{"formula": "B2 potassium iodide", "xc": "GGA-PBEsol", "V/N [A^3/atom]": 38, "experimental value": "KI (Fm-3m): volume = 43.78 Å³/atom (diffraction)"}
{"formula": "Sr2IrNiO6", "sg": "I4/m", "xc": "GGA-PBE", "formation energy per atom [eV atom⁻¹]": -1.6}
{"formula": "TaScBa2O6", "sg": "P4/mmm, #123", "xc": "GGA-PBEsol", "reciprocal of the direction-averaged inverse hole effective mass [m_0]": 1.565}
{"formula": "Ca2SrZr3O9", "sg": "P4/mmm", "xc": "GGA-PBE", "formation energy per atom [eV atom⁻¹]": -3.2}
{"formula": "Sn2AlLiO6", "sg": "Pmm2, #25", "xc": "SevenNet-0 (machine-learned potential)", "V/N [A^3/atom]": 13}
{"formula": "PtHfSi", "sg": "F-43m, #216", "case": "+2% isotropic strain within the (110) plane", "xc": "GGA-PBE", "elastic strain energy [meV/atom]": 12.16, "average in-plane normal stress (+ tensile, − compressive) [GPa]": 5.055}
{"formula": "VCu4O4", "sg": "I-4, #82", "xc": "PET-OMat-S (machine-learned potential)", "remark": "without LO-TO splitting", "maximum zone-center phonon frequency (no LO-TO splitting) [cm⁻¹]": 696}
{"formula": "AlInN2", "sg": "Pmn21, #31", "case": "pressure: 3 GPa", "xc": "GGA-PBE", "remark": "without LO-TO splitting", "maximum zone-center phonon frequency (no LO-TO splitting) [cm⁻¹]": 723}
{"formula": "InAl3N4", "sg": "Cm", "case": "-1.5% uniaxial strain along [010]", "xc": "LAK", "remark": "doubtful", "reciprocal of the direction-averaged inverse hole effective mass [m_0]": 1.105}
{"formula": "skippenite (Bi2Se2Te)", "sg": "R-3m", "xc": "rev-vdW-DF2", "calculated Eg^dir [eV]": 0.520, "experimental value": "Bi2Se2Te (alloy, R-3m): band gap = 0.25 eV (ARPES at 10-80 K)"}
{"formula": "In6TeSe3S2", "case": "2D form", "xc": "GGA-PBEsol", "average in-plane Young's modulus of the sheet [N/m]": 50.08}
{"formula": "Al2NiRu", "sg": "P4/mmm, #123", "xc": "LDA (VWN)", "N(E) within ~0.2 eV of EF [states/eV per atom]": 0.347, "average electron speed at the Fermi level [10⁵ m/s]": 5.395}